Calculated properties

Q: What does GGA-PBEsol give for CaSb4 [P21/c]?
A: The volume is 35 Å³/atom.

Task: estimate the LDA+SOC result for CsUO3Br [P21/m].
Answer: volume 22 Å³/atom

Task: estimate the PET-MAD-S 1.6 (machine-learned potential) result for tetragonal In₅Cu [P4/mmm].
Answer: volume 23 Å³/atom

Q: What does GGA-PBEsol give for Y4Co3Zn [Pmm2]?
A: The volume is 20 Å³/atom.

Task: estimate the r²SCAN result for Rb3CoH6 [Fm-3m] (+2.4% biaxial strain in the (111) plane).
Answer: volume 16 Å³/atom

Q: What does PET-OMAD-S+D3(BJ) (machine-learned potential) give for monoclinic C₄H₄N₈O₂ [P2₁/c] (P = 1.5 GPa)?
A: The volume is 9 Å³/atom.
Experimentally, C4H4N8O2 (P21/c) at ambient pressure has a volume of 10.03 Å³/atom (153 K, diffraction).

Q: What does GGA-PBEsol give for rhombohedral Al₆GaP₆Sb [R3m]?
A: The volume is 22 Å³/atom.

Q: What does GGA-PBEsol give for tetragonal Ni₉CrSc₂ [P4/mmm]?
A: The volume is 12 Å³/atom.

Q: What does MACE-MPA-0 (machine-learned potential) give for cubic HfCa₆S₈ [Fm-3m] (uniaxially strained by +3% along [111])?
A: The volume is 25 Å³/atom.

Task: estimate the PET-OMat-S (machine-learned potential) result for CsCl-type FeCo ((110)-plane biaxial strain: +1.5%).
Answer: volume 12 Å³/atom
As measured, unstrained FeCo (Pm-3m) has a volume of 11.66 Å³/atom (diffraction).

Q: What does GGA-PBEsol give for monoclinic MoV₂O₈ [C2/m] (P = 6 GPa)?
A: The volume is 12 Å³/atom.
Measurements on MoV2O8 (Cmm2) at ambient pressure find a volume of 13.18 Å³/atom (diffraction).

Q: What does r²SCAN+D3(BJ) give for monoclinic C₆H₆Se₄ [P2₁] (P = 2 GPa)?
A: The volume is 12 Å³/atom.

Task: estimate the r²SCAN+rVV10 result for monoclinic Bi₄Pb₄Se₅Te₅ [Pm] ((001)-plane biaxial strain: +2.4%).
Answer: volume 32 Å³/atom

Q: What does r²SCAN+D3(BJ) give for triclinic C₆H₁₄N₄O₄S₂ [P-1] (P = 2 GPa)?
A: The volume is 9 Å³/atom.
Experiment gives C6H14N4O4S2 (P-1) at ambient pressure a volume of 10.85 Å³/atom (300 K, diffraction).

Task: estimate the GGA-PBEsol result for 27H-SiC (uniaxially strained by -0.5% along [11-20]).
Answer: volume 10 Å³/atom
In the lab, unstrained SiC (R3m) shows a volume of 10.33 Å³/atom (diffraction).

Q: What does r²SCAN give for orthorhombic NiCrW [Imma]?
A: The volume is 12 Å³/atom.